Calculated properties

## B2CoNi (space group Amm2, orthorhombic), +3% biaxial strain in the (001) plane
PBEsol results
remark: doubtful
mean in-plane stress, positive in tension: 13.51 GPa

## Hf2ZrMoN4 (space group P4mm)
r2SCAN results
volume: 11.4 Å³/atom

## NbO4W (space group Cmmm, orthorhombic), on the lattice of WVO4
PBEsol results
density of states within about 0.2 eV of the Fermi level: 0.502 states/eV per atom

## ordered ZnSe0.5Te0.5 (space group P3m1, trigonal)
LDA results
bulk modulus: 61 GPa

## β-silicon nitride, +3.6% biaxial strain in the (0001) plane, other dimensions held
GFN1-xTB (tight binding) results
energy relative to the unstrained cell: 40.57 meV/atom
mean in-plane stress, positive in tension: 14.81 GPa

## Ag2AuIn3 (space group Amm2, orthorhombic)
LDA results
volume: 19.3 Å³/atom

## BN2Sc (space group Cm, monoclinic), +1.6% biaxial strain in the (100) plane
MACE-MPA-0 (machine-learned potential) results
volume: 9.9 Å³/atom

## AgTaO3 (space group R-3c)
PBE results
hole mass (harmonic mean over directions): 1.845 m_e

## CN4Zr5 (space group R-3m, rhombohedral)
PW91 results
density of states within about 0.2 eV of the Fermi level: 0.328 states/eV per atom

## 1T-hafnium diselenide, -3% biaxial strain in the (0001) plane
HSE06 results
remark: doubtful: the step to a band edge, which was taken from another method's bands, may not hold here
calculated smallest direct gap: 1.679 eV
expt.: unstrained HfSe2 (1T, P-3m1): smallest direct gap = 2.02 eV (reflectivity)

## Nb3O8Ti (space group Cmmm, orthorhombic), -3% uniaxial strain along [010]
PBE results
lattice constant a: 6.794 Å
lattice constant b: 6.701 Å
lattice constant c: 6.058 Å
density: 5.473 g/cm³
mean distance to the nearest neighbour: 1.997 Å
longest distance from Ti to its first shell of neighbours: 2.047 Å

## ordered Sb2S1.5Se1.5 (space group Pm, monoclinic)
PET-OMAD-S+D3(BJ) (machine-learned potential) results
shear modulus (Hill average): 23.30 GPa
Young's modulus (Hill average): 59.20 GPa
Poisson's ratio (Hill average): 0.270